DFT results

* magnesium zinc oxide MgZn$_{2}$O$_{3}$ (P3m1): DFT-LDA formation enthalpy -2.3 eV per atom
* hafnium tungsten nitride HfW$_{2}$N$_{3}$ (P$\bar{3}$m1): GGA-PBE formation enthalpy -0.4 eV per atom
* ordered PtS$_{0.5}$Se$_{1.5}$ (P2/m): r2SCAN+D3(BJ) formation enthalpy -0.5 eV per atom
* defect chalcopyrite cadmium selenogallate: GGA-PBE formation enthalpy -0.6 eV per atom
* chalcopyrite cadmium tin diarsenide: GGA-PBE (remark: doubtful: it includes the strain energy of another functional's geometry) formation enthalpy -0.1 eV per atom [expt.: formation enthalpy -0.157 eV/atom]
* AgCu$_{4}$NiSn$_{2}$ intermetallic (R3m): WC formation enthalpy 0.1 eV per atom
* Be12Ni (I4/mmm): PET-OMat-S (machine-learned potential) formation enthalpy 0.0 eV per atom
* hafnium(IV) silicate (P$\bar{4}$m2): GGA-PBEsol formation enthalpy -2.7 eV per atom [expt.: HfSiO4 (I41/amd): formation enthalpy -3.542 eV/atom (powder, 298 K, drop solution calorimetry)]
* ordered Sn$_{0.5}$Ge$_{0.5}$Se (R$\bar{3}$m): PBE+SOC (remark: doubtful: it includes the strain energy of another functional's geometry) formation enthalpy -0.3 eV per atom
* tungsten rhenium oxide WReO$_{6}$, sheet: GGA-PBEsol (remark: doubtful: it includes the strain energy of another functional's geometry) formation enthalpy -1.8 eV per atom
* Pt$_{2}$NBr (P$\bar{4}$m2): revPBE (remark: doubtful: it includes the strain energy of another functional's geometry) formation enthalpy 0.6 eV per atom
* SrPbTi2O6 (Pmm2): MACE-MPA-0 (machine-learned potential) formation enthalpy -2.9 eV per atom
* Ge$_{2}$Bi$_{2}$Te$_{5}$ (Cm): r²SCAN (remark: doubtful: it includes the strain energy of another functional's geometry) formation enthalpy -0.1 eV per atom [expt.: Ge2Bi2Te5 (P-3m1): formation enthalpy -210 kJ/mol (powder, 298 K, EMF of concentration cells)]
* yttrium gallium indium nitride Y$_{2}$GaInN$_{4}$ (R3m): LAK (remark: doubtful: it includes the strain energy of another functional's geometry) formation enthalpy -0.9 eV per atom
* HgZnSSe (Pmm2): r²SCAN formation enthalpy -0.6 eV per atom
* calcium magnesium zinc arsenide CaMgZn$_{4}$As$_{4}$ (P2/m): GGA-PBE formation enthalpy -0.5 eV per atom
* SbSe (P63/mmc): r²SCAN (remark: doubtful: it includes the strain energy of another functional's geometry) formation enthalpy 0.1 eV per atom
* bismuth ruthenium oxide BiRuO$_{3}$ (R3c): r²SCAN (remark: doubtful: it includes the strain energy of another functional's geometry) formation enthalpy -1.1 eV per atom
* Cd5Al3 (Amm2): optB86b-vdW (remark: doubtful: it includes the strain energy of another functional's geometry) formation enthalpy 0.1 eV per atom
* barium strontium titanium oxide Ba$_{2}$SrTi$_{3}$O$_{9}$ (Pmm2): SevenNet-l3i5+D3(BJ) (machine-learned potential) formation enthalpy -3.2 eV per atom
* Cd$_{6}$SSe$_{2}$Te$_{3}$ (C2/m): rev-vdW-DF2 (remark: doubtful: it includes the strain energy of another functional's geometry) formation enthalpy -0.4 eV per atom
* Cu2GaInSe4 (I-4): r²SCAN (remark: doubtful: it includes the strain energy of another functional's geometry) formation enthalpy -0.6 eV per atom
* ruthenium niobium nitride RuNbN$_{2}$ (P2/m): GGA-PBEsol (remark: doubtful: it includes the strain energy of another functional's geometry) formation enthalpy -0.6 eV per atom
* cubic BaTiO3 (Pm-3m): revPBE formation enthalpy -2.9 eV per atom [expt.: BaTiO3 (α): formation enthalpy -1651.8 kJ/mol (298 K)]